DFT results

| Crystal | Symmetry | Case | lab value | Method | Remark | Result |
|---|---|---|---|---|---|---|
| cristobalite-like GeSe2 | No. 122 | - | GeSe2 (amorphous): optical gap 2.18 eV (298 K, Tauc gap) | DD-RSH-CAM with spin-orbit coupling | - | computed band gap 2.67 eV |
| Cu2HfTe3 | No. 9 | - | Cu2HfTe3 (C2/m): volume 24.42 Å³/atom (diffraction) | HSE06 | - | volume 29.2 Å³/atom |
| TiSnO4 | No. 35 | - | - | DD-r2SCANH with spin-orbit coupling | - | excess of the least direct gap over the band gap by DD-r2SCANH 0.00 eV |
| Zn8TeS7 | F-43m | temperature: 300 | - | Boltzmann equation in PET-MAD, on a structure that the potential relaxed and DFT didn't | - | mean lattice thermal conductivity at 300 K by the Boltzmann equation in a learned potential 15.53 W/(m K); lattice thermal conductivity in its best direction at 300 K by the Boltzmann equation in a learned potential 15.53 W/(m K); lattice thermal conductivity in its worst direction at 300 K by the Boltzmann equation in a learned potential 15.53 W/(m K); ratio of the best direction's lattice thermal conductivity to the worst's at 300 K by the Boltzmann equation in a learned potential 1.00; mean lattice thermal conductivity with one isotope of each element at 300 K by the Boltzmann equation in a learned potential 16.25 W/(m K); mean width of the phonons, as a share of their frequency, at 300 K by the Boltzmann equation in a learned potential 1.95 % |
| BiGaO3 | R3c | - | - | HSE06 | - | static dielectric constant 32.3 |
| TmGa2Te3 | No. 71 | - | - | r2SCAN | 4f moments left out | magnetic moment 0.00 μB/atom |
| ScNiAl2 | No. 63 | - | - | a learned potential, harmonic, on a structure that the potential relaxed and DFT didn't | - | lowest optical phonon at Γ (negative if imaginary) by a learned potential 158 cm⁻¹; highest phonon at Γ without the LO shift by a learned potential 376 cm⁻¹; lowest phonon among the waves that double the cell (negative if imaginary) by a learned potential 96 cm⁻¹; most imaginary phonon (negative, or 0 if there is none) by a learned potential 0 cm⁻¹; top of the phonon spectrum by a learned potential 385 cm⁻¹; mean phonon frequency by a learned potential 233 cm⁻¹ |
| Na3BiSb2Se6 | No. 2 | - | - | r2SCAN, of the electrons alone, at long wavelengths | - | birefringence 0.812; refractive index 2.966 |